DFT results

At the PBEsol level, SrMg2Cu2Sn2 in R-3m shows a density of states N(E) averaged over approximately E_F ± 0.4 eV of 0.240 states/eV per atom. At the HISS level, a (101)-oriented surface of Cr2CoB2 in P4/mbm (film thickness 9.1 Å) (remark: doubtful: it includes the strain energy of another functional's geometry) shows an E_surf of 2.80 J/m². Experimentally, ZnO (P63mc) has a band gap of 3.4 eV. According to DD-r²SCANH, zinc monoxide (ZnO) has a computed largest energy gap near the Fermi level of 3.347 eV and a computed energy separation between the highest filled and lowest empty states of 3.347 eV. Experiment gives BiSbTe3 (R-3m) a hole mass of 0.14 m_e (single crystal, cyclotron mass, p-type metallic sample, Shubnikov-de Haas oscillations). According to TM, BiSbTe3 in Pmn21 has a reciprocal of the direction-averaged inverse hole effective mass of 0.611 m_0.